First-principles data

Task: estimate the r2SCAN result for the point defect Re_Ru in RuGa2 in Fddd, No. 70 (substituted fraction x = 1/16).
Answer: a-axis length 4.721 Å, lattice constant b 8.193 Å, unit-cell edge length c 8.707 Å, ⟨d⟩ from the doped site to its 10 NNs 2.662 Å and relative change in volume per atom 0.252 %

Q: What does HSE06 give for BaO6Cl2 in Fdd2, No. 43?
A: The a-axis length is 11.90 Å, the lattice constant b is 13.40 Å, the unit-cell edge length c is 7.824 Å, the ρ is 3.239 g/cm³, the avg. NN distance rNN is 1.622 Å and the shortest interatomic contact is 1.463 Å.

Q: What does r2SCAN give for the point defect Na_Ca in CaMg2Ti2O7 in Imm2, No. 44 (substituted fraction x = 1/4)?
A: The a-axis length is 3.929 Å, the lattice constant b is 16.50 Å, the unit-cell edge length c is 4.055 Å, the ⟨d⟩ from the doped site to its 8 NNs is 2.692 Å and the relative change in volume per atom is -0.490 %.

Q: What does HSE06 give for the point defect Ni_Si in MgSiO3 post-perovskite (substituted fraction x = 1/6)?
A: The a-axis length is 2.696 Å, the lattice constant b is 9.085 Å, the unit-cell edge length c is 6.666 Å, the ⟨d⟩ from the doped site to its 6 NNs is 1.860 Å and the relative change in volume per atom is 1.016 %.

Task: estimate the r2SCAN result for the point defect Sn_Ge in Cs2GeClBr5 in I4mm, No. 107 (substituted fraction x = 1/4).
Answer: a-axis length 7.617 Å, unit-cell edge length c 10.84 Å, ⟨d⟩ from the doped site to its 6 NNs 2.601 Å and relative change in volume per atom 0.974 %

Q: What does HSE06 give for Ge substituting for Al in H6AlO4I in C2/c (1 in 4)?
A: The a-axis length is 9.663 Å, the lattice constant b is 14.46 Å, the unit-cell edge length c is 5.244 Å, the ⟨d⟩ from the doped site to its 6 NNs is 2.111 Å and the relative change in volume per atom is 3.320 %.

Q: What does r2SCAN give for the point defect Si_Al (site 1 of 3) in AgAl5 in P-3m1, No. 164 (substituted fraction x = 1/20)?
A: The a-axis length is 2.840 Å, the unit-cell edge length c is 13.77 Å, the ⟨d⟩ from the doped site to its 12 NNs is 2.825 Å and the relative change in volume per atom is -0.787 %.

Task: estimate the r2SCAN result for S substituting for B in KB6 in Pm-3m (1 in 24).
Answer: a-axis length 4.249 Å, ⟨d⟩ from the doped site to its 5 NNs 1.952 Å and relative change in volume per atom 2.640 %

Task: estimate the r2SCAN result for LuAlB2O6 in R-3, No. 148.
Answer: a-axis length 4.672 Å and unit-cell edge length c 15.04 Å

Task: estimate the r2SCAN result for the point defect Ag_Cd (site 3 of 5) in Cd5Zn2Se7 in R3m, No. 160 (20% Ag doping).
Answer: a-axis length 4.211 Å, unit-cell edge length c 72.81 Å, ⟨d⟩ from the doped site to its 4 NNs 2.581 Å and relative change in volume per atom -1.552 %

Task: estimate the r2SCAN result for Zn substituting for Al in SrAl2S4 in Cccm (1 in 12).
Answer: a-axis length 5.969 Å, lattice constant b 10.51 Å, unit-cell edge length c 10.55 Å, ⟨d⟩ from the doped site to its 4 NNs 2.328 Å and relative change in volume per atom -0.142 %

Q: What does r2SCAN give for a Rb dopant on a K site in triclinic KGeTe3 in P-1 (1 in 6)?
A: The a-axis length is 7.361 Å, the lattice constant b is 7.822 Å, the unit-cell edge length c is 8.034 Å, the ⟨d⟩ from the doped site to its 7 NNs is 3.845 Å and the relative change in volume per atom is 0.980 %.

Q: What does r2SCAN give for Cs2HfBrI5 in I4mm, No. 107?
A: The a-axis length is 8.322 Å and the unit-cell edge length c is 11.57 Å.

Task: estimate the r2SCAN result for Cd5S4Se in R-3m.
Answer: a-axis length 3.889 Å, unit-cell edge length c 47.63 Å, ρ 6.141 g/cm³, avg. NN distance rNN 2.743 Å and shortest interatomic contact 2.736 Å

Task: estimate the r2SCAN result for Hf2InC MAX phase in P63/mmc.
Answer: a-axis length 3.310 Å and unit-cell edge length c 14.78 Å
Experiment gives it a = 3.31 Å (powder, X-ray diffraction).

Q: What does PBEsol give for Ag substituting for Zn in CeZn2Al2 in I4/mmm (1 in 10)?
A: The a-axis length is 4.167 Å, the unit-cell edge length c is 10.75 Å, the ⟨d⟩ from the doped site to its 5 NNs is 2.548 Å and the relative change in volume per atom is 0.997 %.

Q: What does HSE06 give for ZnInPS in Cm, No. 8?
A: The a-axis length is 4.042 Å, the unit-cell edge length c is 19.58 Å, the ρ is 4.374 g/cm³, the avg. NN distance rNN is 2.414 Å and the average nearest-neighbor distance around Zn (CN = 4) is 2.432 Å.

Q: What does HSE06+D3 give for Al2S2ClBr in Cm, No. 8?
A: The a-axis length is 14.12 Å, the lattice constant b is 3.672 Å and the unit-cell edge length c is 6.733 Å.

Q: What does PBEsol give for Lu substituting for Cd in stannite Cu2CdSnS4 in I-42m (1 in 4)?
A: The a-axis length is 5.573 Å, the unit-cell edge length c is 10.81 Å, the ⟨d⟩ from the doped site to its 4 NNs is 2.533 Å and the relative change in volume per atom is 1.352 %.

Q: What does r2SCAN give for the point defect Fe_Ru in RuB in Immm, No. 71 (25% Fe doping)?
A: The a-axis length is 2.873 Å, the lattice constant b is 4.862 Å, the unit-cell edge length c is 5.620 Å, the ⟨d⟩ from the doped site to its 6 NNs is 2.132 Å and the relative change in volume per atom is -4.321 %.

Q: What does r2SCAN give for TaNbO5 in C2, No. 5?
A: The a-axis length is 12.83 Å, the lattice constant b is 4.880 Å and the unit-cell edge length c is 5.554 Å.

Q: What does r2SCAN give for full-Heusler HfNi2Sn in Fm-3m?
A: The a-axis length is 6.227 Å.
Experiment gives it a = 6.24 Å (diffraction).

Task: estimate the r2SCAN result for HfNiAl in P-62m, No. 189.
Answer: a-axis length 6.835 Å and unit-cell edge length c 3.417 Å

Q: What does r2SCAN+rVV10 give for the point defect Te_Se (site 3 of 4) in GeSb4Se7 in P-3m1, No. 164 (substituted fraction x = 1/28)?
A: The a-axis length is 4.030 Å, the unit-cell edge length c is 22.66 Å, the ⟨d⟩ from the doped site to its 3 NNs is 2.968 Å and the relative change in volume per atom is 1.248 %.